DFT results

* Sc8FeCu2 (#12): revTPSS volume per atom 19.5 A^3/atom
* SrLaScO4 (#36), (101) face: r2SCAN surface energy γ 1.06 J m-2
* Ga2Si2O7 (#14): a search for surface states (r2SCAN) calculated extent of unoccupied surface states into the band gap 0.08 eV, calculated in-gap extent of occupied surface states above the bulk VBM 0.66 eV, calculated energy range of the band gap covered by surface states 0.74 eV
* α-BaZn2As2, (011) face: r2SCAN surface energy γ 0.68 J m-2
* perovskite calcium metaplumbate, compare: elements: BEEF-vdW DFT formation energy E_form (BEEF-vdW) -1.769 eV atom⁻¹, BEEF-vdW ensemble standard deviation of the formation energy 0.252 eV atom⁻¹
* Pt15Sc16GeO56 (R-3m): HSE06 calculated bandgap 3.60 eV
* Na3Ba9Rh2 (#164): r2SCAN average energy of a set of vacancies 0.95 eV
* Na2ZnGeO4 (#7): r2SCAN enthalpy of formation -1.89 eV atom⁻¹
* Nb3WSe8 (Cm): r2SCAN+rVV10 density 6.91 g cm⁻³, energy above the convex hull of competing phases 9 meV/atom, cohesive energy (E_coh) 5.07 eV atom⁻¹, density of states at the Fermi level 0.20 per eV per atom
* cubic Laves phase HfNi2, (111) face, NM calculation: r2SCAN surface energy γ 2.28 J m-2
* Gd2BiO2 (I4/mmm): r2SCAN density 8.85 g cm⁻³, energy above the convex hull of competing phases -93 meV/atom, cohesive energy (E_coh) 6.07 eV atom⁻¹, density of states at the Fermi level 0.13 per eV per atom
* CsDy(C2O4)(SO4)·H2O (#14): r2SCAN volume per atom 13.4 A^3/atom; vs expt.: volume = 13.48 Å³/atom (273 K, diffraction)